DFT results

- Ag3Cu in P4/mmm: GGA-PBEsol average volume per atom 15.3 A^3/atom
- Ga3AlPAs3 in Pmm2, +3% biaxial strain in the (001) plane: r²SCAN min. optical phonon freq. at Γ (imag. as negative) 74.71 cm-1
- Al5P2As2Sb in Imm2: r²SCAN (remark: without LO-TO splitting) highest phonon wavenumber at q = 0 (without LO–TO splitting) 427 cm-1
- NaLiBeS2 in No. 46: GGA-PBEsol one-third of the trace of the high-frequency dielectric tensor 4.372, polarization-averaged long-wavelength refractive index 2.091
- ε-triiron nitride: optB86b-vdW average volume per atom 9.9 A^3/atom; vs measured: volume = 10.58 Å³/atom (diffraction)
- NaAgAl2S4 in I-4: HSE min. optical phonon freq. at Γ (imag. as negative) 61.14 cm-1
- hafnium tetrachloride (HfCl4) in No. 121: r²SCAN+D3(BJ) average volume per atom 31.4 A^3/atom; vs measured: HfCl4 (P2/c): volume = 27.35 Å³/atom (diffraction)
- zinc sulphide (ZnS) in No. 156: HSEsol calculated smallest direct gap 3.253 eV; vs measured: ZnS (sphalerite, F-43m): band gap = 3.6 eV
- GaAl2N3 in No. 129, under biaxial strain of +2.4% in the (110) plane: GGA-PBEsol average volume per atom 8.9 A^3/atom
- VPt3 in No. 221: r²SCAN mean density of states in a window of roughly ±0.4 eV centred on EF 0.877 states/eV per atom, near-EF spin polarization 57.80 %, maximum spin magnetic moment on a single atom 1.760 μB; vs measured: VPt3 (phase not stated): ordered moment = 1 μB (for V, 1.7 K, atomically ordered)
- LaZn2Al2 in No. 123: MACE-MPA-0 (machine-learned potential) incompressibility 65 GPa
- Bi5SbWO12 in No. 1, under biaxial strain of +3% in the (010) plane: GGA-PBEsol min. optical phonon freq. at Γ (imag. as negative) 53.70 cm-1, one-third of the trace of the high-frequency dielectric tensor 6.655, polarization-averaged long-wavelength refractive index 2.580
- ordered Sr0.5Ca0.5IrFeGe2 in No. 21: SevenNet-l3i5 (machine-learned potential) formation energy from the elements -0.48 eV atom⁻¹
- Cs2K2ZnSb2 in No. 166: LDA formation energy from the elements -0.46 eV atom⁻¹
- WPt3Zn2 in No. 123: PET-OMat-S (machine-learned potential) average volume per atom 15.0 A^3/atom
- CuAgB2S2Se2 in No. 5, under biaxial strain of -1.6% in the (010) plane: GGA-PBEsol min. optical phonon freq. at Γ (imag. as negative) 40.00 cm-1, one-third of the trace of the high-frequency dielectric tensor 9.345, polarization-averaged long-wavelength refractive index 3.057
- ordered Sn0.5Ge0.5 in No. 164: vdW-DF3-opt1 mean density of states in a window of roughly ±0.2 eV centred on EF 0.234 states/eV per atom, Fermi-surface average of vF 4.396 10⁵ m/s
- PdGeTe in No. 31: GGA-PBEsol formation energy from the elements -0.33 eV atom⁻¹
- ordered Sc0.5In0.5N in No. 8: HISS Debye characteristic temperature from elastic data 435.5 K
- Ca2CdNi2 in No. 71: HSE average volume per atom 20.9 A^3/atom
- Al2S2Se in No. 71: GGA-PBEsol min. optical phonon freq. at Γ (imag. as negative) 48.56 cm-1, one-third of the trace of the high-frequency dielectric tensor 8.286, polarization-averaged long-wavelength refractive index 2.879
- YHTe2 in No. 11: r²SCAN+D3(BJ) hole conductivity effective mass (directional harmonic mean) 0.376 m0, highest Γ-point phonon frequency of the simulation cell 2101 cm-1
- ordered InAs0.625Sb0.375 in No. 160: GGA-PBEsol (remark: metallic, and in good metals electrons carry most of the heat; the lattice part leaves out scattering by electrons, so may be too high) min. optical phonon freq. at Γ (imag. as negative) 19.39 cm-1, average κL at room temperature 7.966 W/m-K, phonon thermal conductivity κph in the plane normal to c at room temperature 8.494 W/m-K, phonon thermal conductivity along the c-axis at room temperature 6.910 W/m-K, orientation-averaged phonon thermal conductivity at room temperature for isotopically pure material 7.986 W/m-K
- LuYO3 in P21/m, on the lattice of LaYO3: GGA-PBEsol min. optical phonon freq. at Γ (imag. as negative) -52.54 cm-1, one-third of the trace of the high-frequency dielectric tensor 3.558, polarization-averaged long-wavelength refractive index 1.886
- strontium monosilicide (SrSi) in No. 166: r²SCAN+D3(BJ) average volume per atom 30.0 A^3/atom; vs measured: SrSi (Cmcm): volume = 27.64 Å³/atom (diffraction)
- Be6S5O in No. 157: GGA-PBEsol incompressibility 109 GPa
- HfV3C4 in No. 221: r²SCAN average volume per atom 9.9 A^3/atom
- Rh2NiAl3 in No. 123: HSE12s calculated electronic band gap 0.00 eV
- calcium pyrotantalate (Ca2Ta2O7) in No. 227: r²SCANh calculated electronic band gap 3.56 eV
- TaIrGe in No. 216, under biaxial strain of +1% in the (110) plane: r²SCAN D_calc 13.67 g/cm^3, average nearest-neighbor distance 2.591 Å, minimum distance from Ge to its nearest neighbors 2.592 Å, longest Ge–neighbour distance in the first coordination sphere 2.609 Å, (110) out-of-plane strain -0.895 %
- Fe2BiNbO6 in R3: r²SCAN+rVV10 min. optical phonon freq. at Γ (imag. as negative) -104.0 cm-1
- MgZnSe2 in R-3m, -2.4% biaxial strain in the (10-10) plane: SCAN+rVV10 calculated smallest direct gap 1.089 eV